BaRh2Si9 (C2/c) by r²SCAN → crystal density 4.76 g cm⁻³, energy above the lowest-energy combination of other phases 12 meV/atom, cohesive energy (E_coh) 4.96 eV/atom
Na3Mg2SbS6 (C2/m, No. 12), (131) surface plane by r²SCAN → specific surface energy 0.4 J m-2
Hg3Cd8ZrSe12 (P1, No. 1) by r2SCAN+rVV10 (remark: the magnetic order is undecided) → maximum magnetic moment on an individual atom 0.59 μB, spontaneous magnetization 0.02 T, absolute DOS spin polarization at EF 68 %, lowest energy among non-FM spin configurations, referenced to FM 0.0 meV per magnetic atom
Sc3Sb2 (P4/nmm, No. 129) by r2SCAN+rVV10 → elongation of the equilibrium morphology 1, Wulff shape flatness 1.236, relative area of the most exposed facet family in the Wulff construction 56 %, mean surface energy of the equilibrium morphology 0.94 J m-2, energy of formation of a 5 nm nanocrystal -0.804 eV/atom, particle sphericity from the Wulff construction 0.87
NiAs-type BaO (P63/mmc, No. 194) by the study of doping limits (r2SCAN, against HSE06's band edges) → upper limit of the Fermi level under n-type doping, measured down from the CBM -0.38 eV, p-type doping limit relative to the valence band maximum 0.21 eV
AlZr8Ge7O32 (I-4, No. 82) by HSE06 (remark: the magnetic order is undecided) → maximum magnetic moment on an individual atom 0.13 μB, spontaneous magnetization 0.02 T
Pt3Bi2Se2 (I213, No. 199) by r²SCAN → formation energy from the elements -0.3 eV/atom
Zn24NbV15O64 (Cm, No. 8) by r²SCAN → formation energy from the elements -2.2 eV/atom
Cu2ZnSnTe2Se2 (C2, No. 5) by r²SCAN → atomic volume 26 Å³/atom
GdCrO4 zircon by r2SCAN+U → formation energy from the elements -2.7 eV/atom
Mg2HfZr2 (I4/mmm, No. 139), (001) surface plane by r²SCAN → WF 3.0 eV
ThP (Fm-3m, No. 225) by r²SCAN → atomic volume 25 Å³/atom [experiment: volume 24.69 Å³/atom (diffraction)]